Computed values

[PBE] Ta7Nb (Im-3m): mean density of states in a window of roughly ±0.4 eV centred on EF = 1.313 states/eV per atom
[PBEsol] ilmenite TiFeO3 (R-3) (remark: doubtful: it includes the strain energy of another functional's geometry): E_f = -2.25 eV/atom [experimental value: formation enthalpy -1237 kJ/mol (298 K, Kubaschewski's thermochemical tables)]
[HSEsol] marcasite RuP2: calculated band gap = 1.18 eV [experimental value: optical gap 0.8 eV (single crystal, 298 K, contains 0.85 wt% Sn from flux, optical absorption edge)]
[PBE] CrTiZrN3 (Imm2), (010) surface, 6.6 Å film: net magnetic moment μ = 0.39 μB per atom
[rev-vdW-DF2] CoSO (P3m1), freestanding sheet, 2 layers (remark: doubtful): work function = 5.70 eV
[PBE] (10-10)-oriented PbSnS2 surface (R-3m), 7.3 Å film: ionization energy = 5.01 eV
[PBEsol] InBP2 (P3m1): lowest q = 0 optical phonon frequency ν_opt (minus sign if imaginary) = 69.49 1/cm
[LDA] Ga4TeSe3 (P3m1), chlorine dopant on a selenium site (Cl_Se) (site 2 of 3), 1 in 12 (remark: doubtful: it includes the strain energy of another functional's geometry): substitution energy = 0.37 eV
[PW91] GeSi3O8 (P2/m), neutral vacant silicon site (Va_Si) (site 2 of 2), 48-atom cell (remark: doubtful: the moment doesn't fit the electron count, so bands are partly filled on this k-mesh): cell spin magnetic moment = 3.052 μ_B, largest atomic spin magnetic moment = 0.354 μ_B
[PET-MAD-S 1.6 (machine-learned potential)] (100)-oriented NaZn2Ga2 surface (I4/mmm), 4.0 Å film: surface formation energy = 0.71 J/m²
[PBE] NaLiTaNbO6 (R3) (remark: doubtful: it includes the strain energy of another functional's geometry): ΔH_mix relative to NaLiNb2O6 (R3) and NaLiTa2O6 (R3) = 2.129 meV per atom
[LDA] NiAl3 (Cmmm): mean density of states in a window of roughly ±0.4 eV centred on EF = 0.425 states/eV per atom
[PBE] TiMo7N8 (P3m1), neutral hydrogen in an interstitial position (H_i), 32-atom cell, from the pure elements: defect formation energy = 1.90 eV
[EAM (force field)] (110)-oriented W2Mo5 surface (C2/m), 13.0 Å film: surface formation energy = 2.52 J/m²
[PBEsol] TaNb (Cmmm), (010) surface, 7.0 Å film: work function = 4.79 eV
[LDA] ScSnGeSbS5 (P3m1) (remark: doubtful: it includes the strain energy of another functional's geometry): E_f = -0.79 eV/atom